Compound	Space group	experiment	Method	Remark	Result
CuCrO₂	R3̄m	a = 2.971, c = 17.074 Å (powder, 295 K, XRD)	vdW-DF3-opt2	-	lattice parameter along the a axis 2.929 Å; c lattice constant 17.334 Å
FeB-type YNi	Pnma	a = 7.156, b = 4.124, c = 5.515 Å (diffraction, on the paper's own axes)	LDA	-	lattice parameter along the a axis 6.906 Å; unit-cell parameter b 4.080 Å; c lattice constant 5.284 Å
KB6	Pm-3m	a = 4.232 Å (CaB6 type, 300 K, X-ray diffraction)	revPBE	-	lattice parameter along the a axis 4.250 Å
antifluorite Li₂O	-	a = 4.628 Å (antifluorite)	PBE	-	lattice parameter along the a axis 4.629 Å
LuFeO₃ orthoferrite	-	a = 5.547, b = 7.565, c = 5.213 Å (diffraction, on the paper's own axes)	r2SCAN	-	lattice parameter along the a axis 5.552 Å; unit-cell parameter b 7.560 Å; c lattice constant 5.187 Å
β-Nb₃Br₈	-	a = 7.08, c = 38.975 Å (β)	r2SCAN	-	lattice parameter along the a axis 7.132 Å; c lattice constant 40.671 Å
spinel CdSc₂S₄	-	a = 10.733 Å (spinel)	r2SCANh	-	lattice parameter along the a axis 10.769 Å
W₅B₂₁	P6₃/m	-	PBEsol	-	lattice parameter along the a axis 8.959 Å; c lattice constant 6.310 Å
CdSb	Pbca	a = 6.471, b = 8.253, c = 8.526 Å (diffraction, on the paper's own axes)	AM05	-	lattice parameter along the a axis 6.464 Å; unit-cell parameter b 8.248 Å; c lattice constant 8.590 Å
FeSO₄	Pnma	a = 8.704, b = 6.801, c = 4.787 Å (293 K, diffraction, on the paper's own axes)	r2SCAN	-	lattice parameter along the a axis 8.704 Å; unit-cell parameter b 6.787 Å; c lattice constant 4.795 Å
filled skutterudite LaRu₄Sb₁₂	-	a = 9.278 Å (filled skutterudite)	PBE0	-	lattice parameter along the a axis 9.267 Å
MoF5	C2/m	a = 9.65, b = 14.245, c = 5.31 Å (293 K, powder XRD, on the paper's own axes)	revPBE+D3	D3 may have made this false	lattice parameter along the a axis 9.754 Å; unit-cell parameter b 14.525 Å; c lattice constant 5.281 Å; beta 95.41 °